Calculated properties

| Compound | Symmetry | System | Functional | Result | observed |
|---|---|---|---|---|---|
| Al$_{2}$Ir$_{2}$La | #129 | (103) surface | r2SCAN meta-GGA | surface energy 1.55 J/m^2 | - |
| beta-B$_{2}$Mo | #166 | H$_{\mathrm{i}}$ | r2SCAN meta-GGA | interstitial hydrogen binding energy -1.07 eV; ΔV on adding one H atom 1.8 Å^3; Δμ$_{tot}$ of the cell upon incorporation of a single H atom 0.00 Bohr magnetons | - |
| Ca$_{3}$Se$_{7}$Sn$_{4}$ | #146 | - | the study of doping limits (r²SCAN+rVV10, against HSE06's band edges) | p-type pinning energy relative to the VBM -0.50 eV; n-type Fermi-level pinning position below the conduction band edge 0.87 eV | - |
| Pb2CdF6 | Immm | - | r2SCAN meta-GGA | mass per unit volume 7.49 g/cm^3; signed distance to the hull of all other phases (positive above) 13 meV per atom; cohesive energy of the solid 3.85 eV per atom | - |
| BaMg$_{2}$P$_{2}$ | #164 | - | r²SCAN+rVV10 | calculated VBM–CBM gap 1.45 eV | - |
| GaAs, doped with 10^19.9 cm⁻³ Be, grown at 720 °C with anion share 0.75 and 10^−1 bar of hydrogen, annealed at 550 °C | - | - | VASP (PBEsol) | log10 of the free hole concentration p in cm⁻³ 19.90; log10 of the compensating charge density in e/cm³ 15.1; solid solubility as log10(atoms/cm³) 20.71; dopant supersaturation -0.440 eV | - |
| InGaS3 | P-3m1 | - | G0W0@r²SCAN | bandgap calculated with G0W0 1.99 eV | InGaS3 (P61): band gap = 2.73 eV (imaging spectroscopic ellipsometry) |
| Cr$_{2}$CuO$_{7}$ | #15 | - | r²SCAN+U | volume 15.3 Å^3/atom | - |
| beta-B$_{2}$O$_{3}$ | #36 | - | PET-OMat, on slabs that it relaxed and DFT didn't | mean surface energy γ of the equilibrium morphology, with slab geometries optimised by an ML potential alone 0.57 J/m^2; surface area contribution of the main facet family to the equilibrium morphology (slabs optimised with an ML potential alone) 35 %; flatness of the equilibrium crystal shape from slabs relaxed only with a machine-learned interatomic potential 1.4; elongation of the equilibrium crystal shape from slabs relaxed only with a machine-learning interatomic potential 1.19; sphericity of the equilibrium crystal shape (MLIP-only slab relaxation) 0.87 | - |
| fourfold vacancy beside Y in HfO2 at Δμ(O) = −4.1 eV | - | - | VASP (PBEsol, Makov-Payne) | defect relaxation energy for the first captured electron 1.04 eV; first-electron optical trap depth 2.70 eV | - |
| LaNaO$_{6}$Ti$_{2}$ | #26 | - | r2SCAN meta-GGA | ECS flatness 1.12 | - |
| AlO$_{3}$Sc | #194 | - | r2SCAN meta-GGA | volume 10.3 Å^3/atom | AlO3Sc (Pnma): volume = 9.30 Å³/atom (diffraction) |